[GGA-PBEsol] AgP2 [P21/c], Ge substituting for P (5-fold site), 1 in 16: ΔE_sub = 0.51 eV
[HSEsol] Cd2SbPS6 [Cm], 2D sheet, 1 layer thick: theoretical lowest direct band-gap energy E_dir = 2.553 eV
[WC] CdInAlO4 [R3m], V(O)× defect (site 2 of 4), 28-atom supercell: theoretical widest DOS gap near the Fermi level EF = 0.308 eV, theoretical E_LUMO − E_HOMO = 0.000 eV
[MACE-MPA-0 (machine-learned potential)] MgZnSc4S8 [F-43m]: transverse sound velocity vt of the polycrystalline aggregate = 3.047 km/s, Debye temperature derived from elastic moduli = 366.1 K
[MS2] AuBr [P42/ncm], 2D sheet, 4L: theoretical lowest direct band-gap energy E_dir = 1.827 eV
[PET-MAD-S 1.6 (machine-learned potential)] Al3InGa2P3As3 [Cm]: Hill shear modulus = 40.25 GPa, Young's modulus (Voigt–Reuss–Hill average) = 101.3 GPa, highest Γ-point phonon frequency of the simulation cell = 413.4 cm^-1, AlGaPAs–AlInPAs mixing energy (R3m endmembers as reference) = -3.053 meV per atom, Voigt-Reuss-Hill Poisson ratio ν_VRH = 0.258, empirical Vickers hardness estimate = 6.078 GPa
[GGA-PBEsol] (110) bcc Ta surface, 11.6 Å thick film: mean nearest-neighbour distance = 2.780 Å, vertical distance between the film's topmost and bottommost nuclei = 9.085 Å, shortest interatomic contact = 2.764 Å
[SevenNet-l3i5 (machine-learned potential)] (11-20) TiTaAlC surface [P-3m1], 4.6 Å thick film: surface energy γ = 2.35 J/m2
[GGA-PBEsol] vacancy-ordered double perovskite Cs2WCl6, Fe(W) defect, 1-in-4 replacement: a = 10.16 Å, average distance from the dopant site to its 6 nearest neighbors = 2.264 Å, ΔV_atom/V_atom = 0.892 %
[AM05] ordered Ta0.5Nb0.5Co2 [F-43m], Co(Nb)× defect, 24 atoms per supercell, pure elements as reference (remark: doubtful: it includes the strain energy of another functional's geometry): E_form = 0.76 eV
[PET-OMat-S (machine-learned potential)] NbO2 [Fddd]: V/N = 12.4 Å^3/atom [experiment: NbO2 (I41/a): volume = 11.71 Å³/atom (diffraction)]
[DFT-LDA] InP [P4/nmm], 2D sheet, 2L (remark: doubtful): Fermi-level density of states = 0.180 states/eV per atom
[rev-vdW-DF2] PbSnS2 [P21/m], sheet, 2 layers: orientationally averaged effective hole mass (harmonic average) = 0.334 m₀
[r²SCAN+D3(BJ)] Sn3S2Se4 [C2/m], 2D sheet, 2L: cleaving energy = 0.30 J/m2
[r²SCAN] (110) C-type Lu2Si2O7 surface, 5.3 Å thick film: ionisation energy = 6.76 eV
[GGA-PBE] (110) SrHg surface [Pm-3m], 14.2 Å thick film: surface energy γ = 0.49 J/m2